1. hexagonal Li3P [P63/mmc], +1% biaxial strain in the (0001) plane: CHGNet 0.3.0 (machine-learned potential) volume 15.1 Å³/atom; vs lab value: unstrained Li3P (P63/mmc): volume 14.63 Å³/atom (167 K, diffraction)
2. VNb₂Hf₂C₅ [R3m, rhombohedral]: PET-MAD-S 1.6 (machine-learned potential) volume 11.3 Å³/atom
3. Pb₂MgS₂Se [Imm2, orthorhombic], +1.5% biaxial strain parallel to (100): MACE-MPA-0 (machine-learned potential) volume 25.7 Å³/atom
4. Sn₂CuAg₅ [Pmm2, orthorhombic], -3% biaxial strain parallel to (100): PET-OMAD-S (machine-learned potential) volume 17.0 Å³/atom
5. Al₅InP₂As₄ [Pmm2, orthorhombic], +2.4% biaxial strain parallel to (010): PBEsol volume 23.6 Å³/atom
6. Ni₂CoFe [R3m, rhombohedral], at p = 6 GPa: EAM (force field) volume 10.8 Å³/atom
7. InGaAsSb [P3m1]: PBE volume 30.0 Å³/atom
8. SnSi₁₁ [R3, rhombohedral]: GFN1-xTB (tight binding) volume 22.6 Å³/atom
9. Co₆HfGe₄Si₂ [P6̄m2, hexagonal], -2% biaxial strain parallel to (112̄0): r2SCAN volume 12.1 Å³/atom
10. WC-type tantalum monocarbide [P6̄m2, hexagonal]: PET-OMat-S (machine-learned potential) volume 11.6 Å³/atom; vs lab value: TaC (Fm-3m): volume 11.04 Å³/atom (diffraction)
11. AlInN₂ [P3m1, trigonal]: PBEsol volume 12.9 Å³/atom
12. CuPt-ordered In₂PAs [R3m, rhombohedral]: PBE volume 27.9 Å³/atom